Zn$_{9}$Ag$_{4}$Mg$_{11}$ (Cmmm) was studied in r2SCAN meta-GGA, where its cell volume per atom equals 17.6 Å³/atom.

IrNiPu (Imma) was studied in r2SCAN meta-GGA, where its cell volume per atom equals 16.6 Å³/atom.

Li4CuWO6 (C2) was studied in r²SCAN+U, where its cell volume per atom equals 9.0 Å³/atom.

Within r2SCAN meta-GGA, Cs2Ru(NO)Cl5·2H2O (P21/c) is found to have a cell volume per atom of 20.6 Å³/atom. Measurements on it find a volume of 20.13 Å³/atom (diffraction).

Within r2SCAN meta-GGA, CaSr$_{4}$Ge$_{3}$ (I4/mcm) is found to have a cell volume per atom of 31.9 Å³/atom.

Pr5Ge3C (P63/mcm) was studied in r2SCAN meta-GGA, where its cell volume per atom equals 26.3 Å³/atom.

Within r2SCAN meta-GGA, CaMg2Rh2 (P4/mbm) is found to have a cell volume per atom of 17.9 Å³/atom.

Within r²SCAN+U, Cr$_{2}$CaK$_{3}$O$_{8}$H (C2/m) is found to have a cell volume per atom of 15.2 Å³/atom.

Sn$_{4}$Pt$_{4}$La$_{3}$ (Immm) was studied in r2SCAN meta-GGA, where its cell volume per atom equals 23.2 Å³/atom.

C12H14O6 (P21/c) was studied in r²SCAN+rVV10, where its cell volume per atom equals 8.6 Å³/atom.

VOI (Pmmn) was studied in r²SCAN+U+rVV10, where its cell volume per atom equals 20.7 Å³/atom.

Within r²SCAN+rVV10, Pb2IrBr8 (P-1) is found to have a cell volume per atom of 32.4 Å³/atom.

Within r2SCAN meta-GGA, Pt$_{4}$NiV (C2/m) is found to have a cell volume per atom of 14.2 Å³/atom.

Pt$_{12}$CrHf$_{3}$ (P4/mmm) was studied in r2SCAN meta-GGA, where its cell volume per atom equals 15.8 Å³/atom.

Within r2SCAN meta-GGA, RhIrCuGa (F-43m) is found to have a cell volume per atom of 13.2 Å³/atom.

GaPdAu$_{2}$ (P4/mmm) was studied in r2SCAN meta-GGA, where its cell volume per atom equals 16.2 Å³/atom.

LaMgPt2 (R-3m) was studied in r2SCAN meta-GGA, where its cell volume per atom equals 21.6 Å³/atom.

Within r²SCAN+U, V$_{3}$Zn$_{2}$O$_{8}$ (R$\bar{3}$m) is found to have a cell volume per atom of 10.8 Å³/atom.

CrCs$_{3}$S$_{3}$ (Cmce) was studied in r²SCAN+rVV10, where its cell volume per atom equals 33.7 Å³/atom.

ZnRu$_{4}$Nb$_{3}$ (I4/mmm) was studied in r2SCAN meta-GGA, where its cell volume per atom equals 15.1 Å³/atom.

Within r2SCAN meta-GGA, PaCa$_{2}$Cs$_{3}$O$_{6}$ (C2/m) is found to have a cell volume per atom of 19.0 Å³/atom.

Within r²SCAN+rVV10, CsBBr4 (Cmcm) is found to have a cell volume per atom of 39.2 Å³/atom.

Within r²SCAN+rVV10, KNaMg2Sb2 (P4mm) is found to have a cell volume per atom of 29.4 Å³/atom.

Within r²SCAN+rVV10, Cs5NpS6 (C2/m) is found to have a cell volume per atom of 35.6 Å³/atom.